DFT results

B2 HRb, neutral Rb vacancy (VRb), calculated in a cell of 32 atoms / hybrid DFT (HSE06) / theoretical width of the largest electronic gap close to EF 3.277 eV / theoretical energy of the lowest unoccupied state relative to the highest occupied state 0.000 eV; vs expt.: undoped HRb (Fm-3m): band gap 4.91 eV (powder, optical transmission)
MgZn5SSe5 [Pm], neutral Se vacancy (site 2 of 5), 24-atom cell / mBEEF / theoretical width of the largest electronic gap close to EF 1.716 eV / theoretical energy of the lowest unoccupied state relative to the highest occupied state 1.716 eV
SSeZr [No. 62] / DFT (r2SCAN) / theoretical width of the largest electronic gap close to EF 1.102 eV / theoretical energy of the lowest unoccupied state relative to the highest occupied state 1.102 eV; vs expt.: SSeZr (alloy, P-3m1): band gap 1.32 eV (optical absorption)
Mo2O8Zr [No. 164], Cu substituting for Mo (CuMo), 16.7% Cu doping / evGW0@r²SCAN / theoretical width of the largest electronic gap close to EF 2.121 eV / theoretical energy of the lowest unoccupied state relative to the highest occupied state 1.344 eV
SrSc2O4 [Cmcm], Bi substituting for Sc, 1 in 12 / DFT (PBEsol) / theoretical width of the largest electronic gap close to EF 2.069 eV / theoretical energy of the lowest unoccupied state relative to the highest occupied state 2.069 eV
Pb2S2SnTe [No. 156] / hybrid DFT (HSE06) / theoretical width of the largest electronic gap close to EF 0.612 eV / theoretical energy of the lowest unoccupied state relative to the highest occupied state 0.612 eV
NbVO5 [C2/m] / HSE06+D3(BJ) / theoretical width of the largest electronic gap close to EF 3.870 eV / theoretical energy of the lowest unoccupied state relative to the highest occupied state 3.870 eV
As4Ga3In2P [No. 8], neutral As vacancy (VAs) (next to 2 Ga and 2 In), calculated in a cell of 30 atoms / DFT (PBEsol) / theoretical width of the largest electronic gap close to EF 0.249 eV / theoretical energy of the lowest unoccupied state relative to the highest occupied state 0.000 eV
AlAs4In5Sb2 [No. 1], Se substituting for Sb (SeSb) (next to 1 Al and 3 In), substituted fraction x = 1/4 / hybrid DFT (HSE06) / theoretical width of the largest electronic gap close to EF 0.400 eV / theoretical energy of the lowest unoccupied state relative to the highest occupied state 0.000 eV
CdIn2O4 [I41/amd], Si substituting for O, 1 in 16 / DD-RSH-CAM (remark: doubtful: the run may have ended in a false, metastable or unconverged electronic or spin state) / theoretical width of the largest electronic gap close to EF 1.331 eV / theoretical energy of the lowest unoccupied state relative to the highest occupied state 0.000 eV / total spin moment per cell 0.500 Bohr magnetons / largest atomic spin magnetic moment 0.155 Bohr magnetons
Ag2HgS2Se2Sn [No. 5] / PBE0 / theoretical width of the largest electronic gap close to EF 1.347 eV / theoretical energy of the lowest unoccupied state relative to the highest occupied state 1.347 eV
F6PbRe [No. 148] / BEEF-vdW / theoretical width of the largest electronic gap close to EF 1.722 eV / theoretical energy of the lowest unoccupied state relative to the highest occupied state 1.722 eV